When NiPt2Pd (space group P4/mmm) is calculated with r2SCAN, the density is 16.32 g/cm³, the mean distance to the nearest neighbour is 2.631 Å, the lattice constant a is 2.738 Å, the lattice constant c is 7.540 Å and the mean distance from the Ni site to its 12 nearest neighbours is 2.643 Å. When Ti5Ir3 (space group P4/mmm, no. 123) is calculated with HSE06, the lowest optical phonon at the zone centre (negative if imaginary) is 77.12 cm⁻¹. When B4N2PAs (space group Pmm2, no. 25) is calculated with PBEsol, the shear modulus (Hill average) is 193.9 GPa, the Young's modulus (Hill average) is 449.0 GPa, the Poisson's ratio (Hill average) is 0.158, the Vickers hardness (empirical estimate) is 29.28 GPa, the longitudinal speed of sound in a polycrystal is 10.81 km/s and the transverse speed of sound in a polycrystal is 6.890 km/s. We ran r2SCAN on Li2CaMgBr4Cl2 (space group P1, no. 1) ([010] axis strained by +2%, remaining dimensions unchanged) and found that its energy relative to the unstrained cell is 1.442 meV/atom and its uniaxial stress, positive in tension is 0.920 GPa. When Zn2HgSe2Te (space group Cm, no. 8) (+0.75% shear, axes [100] and [010]) is calculated with r2SCAN, the mean distance to the nearest neighbour is 2.538 Å, the shortest distance from Se to its first shell of neighbours is 2.458 Å and the longest distance from Se to its first shell of neighbours is 2.626 Å. When ZnO (space group P63mc) (+1% biaxial strain in the (11-20) plane, other dimensions held) is calculated with r²SCAN0, the calculated smallest direct gap is 3.412 eV, the energy relative to the unstrained cell is 2.530 meV/atom and the mean in-plane stress, positive in tension is 3.400 GPa. Experimentally, unstrained ZnO (wurtzite, P63mc) has a band gap of 3.37 eV (bulk). When Au2InO4 (space group I41/a, no. 88) (same cell size and shape as Cu2InO4) is calculated with PBEsol, the lowest optical phonon at the zone centre (negative if imaginary) is 104.2 cm⁻¹. We ran LDA on AuNi5Sn2 (space group I4/mmm) (remark: doubtful: the average over energy may be far from the value at the Fermi level itself, and can even change the other way) and found that its density of states within about 0.2 eV of the Fermi level is 0.486 states/eV per atom. We ran r2SCAN on Zr5Sn3O16 (space group P1, no. 1) and found that its mean electron mass is 0.60 m_e. We ran PBEsol+DMFT on NiGe (space group P213, no. 198) and found that its largest lasting moment of a d shell in the paramagnet is 0.044 μB, its largest instantaneous moment of a d shell is 0.974 μB and its mass enhancement of the quasiparticles is 1.187. We ran LDA on CoNi2Ga (space group P4/mmm) and found that its volume is 10.6 Å³/atom. We ran PBEsol on Ca2Pd2In (space group Immm, no. 71) (same cell size and shape as Ca2Pd2Ag) and found that its density of states within about 0.2 eV of the Fermi level is 0.556 states/eV per atom, its Drude plasma energy (mean over directions) is 5.105 eV and its resistivity times mean free path, ρλ (mean over directions) is 12.64 10⁻¹⁶ Ω m². When CoSn2 (space group I4/mcm, no. 140) is calculated with HISS, the calculated band gap is 0.00 eV. When VRuGa (space group I4mm, no. 107) is calculated with HSE06, the energy of formation is -0.47 eV/atom. When LiLuPdSn (space group F-43m, no. 216) (same cell size and shape as LiLuNiSn) is calculated with LDA, the lowest optical phonon at the zone centre (negative if imaginary) is 166.9 cm⁻¹. We ran HISS on ordered InAs0.6Sb0.4 (space group R3m, no. 160) and found that its calculated smallest direct gap is 0.153 eV. Measurements on InAs0.6Sb0.4 (random alloy without CuPt ordering, F-43m) find a band gap of 0.12 eV (film, 13 K, photoluminescence). When Ca2AgIn (space group P4/mmm) is calculated with PET-MAD-S 1.6 (machine-learned potential), the elastic constant C44 is 30.21 GPa, the Poisson's ratio (Hill average) is 0.273, the longitudinal speed of sound in a polycrystal is 3.800 km/s, the transverse speed of sound in a polycrystal is 2.124 km/s and the elastic Debye temperature is 235.9 K. When WRu2Ni (space group I4/mmm, no. 139) (same cell size and shape as WCo2Ni) is calculated with HISS, the density of states within about 0.2 eV of the Fermi level is 0.499 states/eV per atom, the spin polarisation near the Fermi level is -8.43 % and the largest spin moment on one atom is 0.725 μB. We ran PBEsol on Rh3Al (space group Pm-3m) (on the lattice of Rh3Ga) and found that its mean distance to the nearest neighbour is 2.680 Å and its mean distance from the Al site to its 12 nearest neighbours is 2.680 Å. We ran HSE06 on full-Heusler Co2MnGa and found that its net moment is 1.87 μB/atom. In experiments on it, the saturation moment per atom is 1.01 μB (cubic Heusler). When SrAuGa2Sn (space group Imm2, no. 44) is calculated with PBEsol, the energy of formation is -0.54 eV/atom. We ran rVV10 on AsF3 (space group Pna21, no. 33) (at 4.5 gigapascals) and found that its volume is 12.9 Å³/atom. We ran SOGGA on SnAgGe (space group F-43m) (remark: doubtful) and found that its mean Fermi velocity is 9.160 10⁵ m/s. We ran r2SCAN on MgZrNi4 (space group F-43m) and found that its density of states within about 0.2 eV of the Fermi level is 0.578 states/eV per atom. When Na2SrS2 (space group P-3m1) (on the lattice of Na2BaS2) is calculated with DD-r²SCANH, the calculated band gap is 4.56 eV. We ran PBEsol on MgCd2PClI2 (space group Pm) (on the lattice of MgCd2AsClI2) and found that its lowest optical phonon at the zone centre (negative if imaginary) is 27.50 cm⁻¹, its mean electronic relative permittivity is 4.914 and its long-wavelength refractive index (mean over directions) is 2.217. We ran rVV10 on Sb2Te3 (space group C2/m, no. 12) and found that its volume is 34.8 Å³/atom. As measured, Sb2Te3 (R-3m) has a volume of 31.97 Å³/atom (302 K, diffraction). When MgPtPd2 (space group P4/mmm, no. 123) (-2% (001) biaxial strain) is calculated with PBEsol, the density of states within about 0.2 eV of the Fermi level is 0.983 states/eV per atom, the mean Fermi velocity is 3.847 10⁵ m/s and the mean in-plane stress, positive in tension is -3.430 GPa. We ran TM on Mg4STe2Se (space group Pm, no. 6) and found that its mean electron mass is 0.24 m_e. When Ba4Zr3O10 (space group I4/mmm, no. 139) is calculated with HISS (remark: doubtful), the hole mass (harmonic mean over directions) is 1.363 m_e. When In2CCl2 (space group P-3m1, no. 164) is calculated with PET-MAD-S 1.6 (machine-learned potential), the shear modulus (Hill average) is 17.51 GPa, the Young's modulus (Hill average) is 44.11 GPa, the elastic constant C11 is 127.3 GPa, the elastic constant C12 is 37.50 GPa, the elastic constant C13 is 4.86 GPa and the elastic constant C33 is 23.35 GPa. We ran r2SCAN on NbIrCo4 (space group F-43m, no. 216) and found that its net moment is 1.25 μB/atom.